First-principles data

According to r2SCAN+U+rVV10, ReVCl6 in P-31m has a largest local moment of 2.23 μ_B, a magnetisation μ0M of 0.00 T and a magnetic energy difference ΔE = E_other − EFM (lowest-energy other order) of -147 meV per magnetic atom.

According to r2SCAN+rVV10, NbRbCl3 in P-6m2 has a formation energy of -1.73 eV atom⁻¹.

At the r²SCAN level, CuFeO2 in P41 shows a largest local moment of 3.54 μ_B, a magnetisation μ0M of 0.00 T and a magnetic energy difference ΔE = E_other − EFM (lowest-energy other order) of -343 meV per magnetic atom. As measured, CuFeO2 (delafossite, rhombohedral, R-3m) has a saturation moment per atom of 1.25 μB (powder, in a saturating field, 8 K, pulsed-field magnetization). As measured, CuFeO2 (R-3m) has an ordered moment of 4.4 μB (for Fe, by neutron diffraction).

According to HSE06, HgBaO2 in P-31m has a computed Eg (direct) of 3.40 eV.

At the r²SCAN level, NiTiSi in P-62m shows a formation energy of -0.82 eV atom⁻¹.

At the r2SCAN+U level, NaCoF3 in P21/c shows a spin polarisation of the current along its most favourable direction of 0.0 %, a maximum altermagnetic splitting ΔE_max of 0.00 eV, an average altermagnetic (AM) splitting of opposite-spin bands of 0.000 eV and an energy by which the lowest altermagnetic ordering is favored over its best non-AM competitor of -10.1 meV per magnetic atom.

At the r2SCAN+rVV10 level, BiInO3 in Pnma shows a volume of 13.6 Å³ per atom. Experiment gives it a volume of 13.99 Å³/atom (diffraction).

At the r²SCAN level, Na3Cr4O8 in R-3m shows a volume of 10.4 Å³ per atom.

According to r²SCAN, ThScMn4 in Cmc21 has a largest local moment of 3.63 μ_B, a magnetisation μ0M of 0.00 T, an absolute spin polarisation at the Fermi level of 5 % and a magnetic energy difference ΔE = E_other − EFM (lowest-energy other order) of -173 meV per magnetic atom.

At the r²SCAN level, OsRuV in Ama2 shows a largest local moment of 0.80 μ_B, a magnetisation μ0M of 0.25 T, an absolute spin polarisation at the Fermi level of 0.0 % and a magnetic energy difference ΔE = E_other − EFM (lowest-energy other order) of 14.4 meV per magnetic atom.

At the r2SCAN+rVV10 level, CoRbGe2O6 in Cmcm shows a volumetric mass density of 4.57 g/cc, a formation energy ΔEcp relative to the most competing phases of 8 meV atom⁻¹ and a cohesive energy of the solid of 4.93 eV atom⁻¹.

At the r²SCAN level, HfThO4 in C2/c shows a magnetic moment of 0.00 μB/atom.

At the r²SCAN level, HgLa2O4 in C2/m shows a magnetic moment of 0.00 μB/atom.

At the r2SCAN+rVV10 level, CaU3Sb2Te3 in P63/mcm shows a largest local moment of 2.81 μ_B, a magnetisation μ0M of 0.42 T, an absolute spin polarisation at the Fermi level of 79 % and a magnetic energy difference ΔE = E_other − EFM (lowest-energy other order) of 14 meV per magnetic atom.

According to a learned potential, which relaxed it where DFT didn't, PbLi3PS5 in C2 has a relaxed volume (MLIP only) of 21.59 Å³ per atom, a formation energy after relaxation with a machine-learned potential only of -0.870 eV atom⁻¹ and a MLIP E_hull (MLIP-relaxed structure) of 123 meV atom⁻¹.

According to GGA-PBE, Zn(OH)F (zinc hydroxide fluoride) in P3m1 (compare: structure) has a PBE band gap of 2.94 eV. When Zn(OH)F (Pna21) is measured, the optical gap is 3.25 eV (298 K, indirect transition assumed in Tauc analysis, UV-Vis Tauc plot).